rhombohedral NaNbO₃ (R3c), (112̄0) facet, 10.8-Å-thick slab | PBE | conduction band minimum below the vacuum level: 3.93 eV
Mg2SSe (R-3m), (11-20) surface, 5.6 Å film | PBEsol | conduction band minimum below the vacuum level: 4.21 eV
ZrTiN2O (Cc), (010) surface, 10.8 Å film | PBEsol | conduction band minimum below the vacuum level: 4.34 eV
zinc-blende AlP (F4̄3m), (110) facet, 3.9-Å-thick slab | PBE | conduction band minimum below the vacuum level: 3.76 eV
CoP₂ (P2₁/c), (100) facet, 10.1-Å-thick slab | PBE | conduction band minimum below the vacuum level: 5.08 eV
BiSbSTe₂ (R3m), nanosheet, number of layers: 1 | revPBE+D3 (remark: doubtful) | conduction band minimum below the vacuum level: 5.06 eV
ordered InSe₀.₅S₀.₅ (R3m), nanosheet, thickness of 2 layers | PBE+D3(BJ) (remark: doubtful) | conduction band minimum below the vacuum level: 4.86 eV
thortveitite-type Cd₂As₂O₇, (110) facet, 5.5-Å-thick slab | PBEsol | conduction band minimum below the vacuum level: 5.43 eV
zinc-blende AlAs (F-43m), (110) surface, 16.2 Å film | PBEsol+D3(BJ) | conduction band minimum below the vacuum level: 4.28 eV; vs lab value: AlAs (F-43m): electron affinity = 3.5 eV (approximate value)
NbNO (I41md), (100) surface, 5.9 Å film | SCAN | conduction band minimum below the vacuum level: 4.90 eV
YAl2N3 (Cmc21), (110) surface, 15.0 Å film | LDA | conduction band minimum below the vacuum level: 1.87 eV
wurtzite ZnS (P63mc), (10-10) surface, 13.3 Å film | PBE0@PBE | conduction band minimum below the vacuum level: 3.17 eV; vs lab value: ZnS (phase not stated): electron affinity = 3.8 eV
CsRb3IrCuC4 (P3m1), (11-20) surface, 5.5 Å film | PBEsol | conduction band minimum below the vacuum level: 0.73 eV
InS, sheet | PBE | conduction band minimum below the vacuum level: 4.41 eV
Sb4SSeTe4 (Cm), sheet, 2 layers | PBE0@PBE (remark: doubtful) | conduction band minimum below the vacuum level: 4.68 eV
ordered Sc₀.₅Al₀.₅N (P4/mmm), (110) facet, 19.3-Å-thick slab | r2SCAN | conduction band minimum below the vacuum level: 2.32 eV
ordered In₀.₆Ga₀.₄As₀.₈Sb₀.₂ (Imm2), (100) facet, 8.5-Å-thick slab | r2SCAN | conduction band minimum below the vacuum level: 3.89 eV
Na₂LiF₃ (P3̄m1), (101̄0) facet, 8.2-Å-thick slab | WC | conduction band minimum below the vacuum level: 1.09 eV
SnBiSbTe₄ (R3m), nanosheet, number of layers: 1 | revTPSS (remark: doubtful) | conduction band minimum below the vacuum level: 4.28 eV
InGaAlP₃ (Imm2), (010) facet, 4.0-Å-thick slab | PBE | conduction band minimum below the vacuum level: 3.83 eV
t-ZrO₂, (100) facet, 5.4-Å-thick slab | PBE | conduction band minimum below the vacuum level: 2.17 eV; vs lab value: ZrO2 (phase not stated): electron affinity = 2.5 eV
ordered GeSb₂Se₁.₅Te₂.₅, neutral Te vacancy (site 1 of 5) in a sheet, 28-atom host supercell | PBEsol (remark: doubtful) | conduction band minimum below the vacuum level: 5.25 eV
TiO2 (P3221), (10-11) surface, 3.9 Å film | LDA | conduction band minimum below the vacuum level: 4.89 eV; vs lab value: TiO2 (rutile, P42/mnm): electron affinity = 4 eV
InN, thin (101̄0)-oriented layer, thickness of about 12 Å, with substitution of the outermost In by Al | PBE | conduction band minimum below the vacuum level: 4.66 eV
rock-salt SrTe (Fm-3m), (110) surface, 9.5 Å film | PBE | conduction band minimum below the vacuum level: 2.46 eV; vs lab value: SrTe (Fm-3m): electron affinity = 2.4 eV (temperature dependence of conductivity and thermionic emission)
LiNbO3-type ZnSnO₃, (112̄0) facet, 5.4-Å-thick slab | PBE | conduction band minimum below the vacuum level: 5.63 eV
ordered Sn₀.₅Ge₀.₂₅Si₀.₂₅ (R3m), (112̄0) facet, 6.4-Å-thick slab passivated with hydrogen | HSEsol | conduction band minimum below the vacuum level: 3.28 eV
Cs₂TeCl₆ (Fm3̄m), (111) facet, 17.4-Å-thick slab | LDA | conduction band minimum below the vacuum level: 3.86 eV
delafossite AgGaO₂ (R3̄m), (112̄0) facet, 9.0-Å-thick slab | r2SCAN | conduction band minimum below the vacuum level: 4.30 eV
Mo₃S₄SeTe (Cm), nanosheet, thickness of 2 layers | HSEsol (remark: doubtful) | conduction band minimum below the vacuum level: 3.73 eV
VF4, O substituting for F (1-fold site) in a sheet, 6.25% O | PBE+U (remark: doubtful) | conduction band minimum below the vacuum level: 6.75 eV
Ga3Al2NP4 (R3m), (11-20) surface, 5.6 Å film | PBEsol | conduction band minimum below the vacuum level: 4.92 eV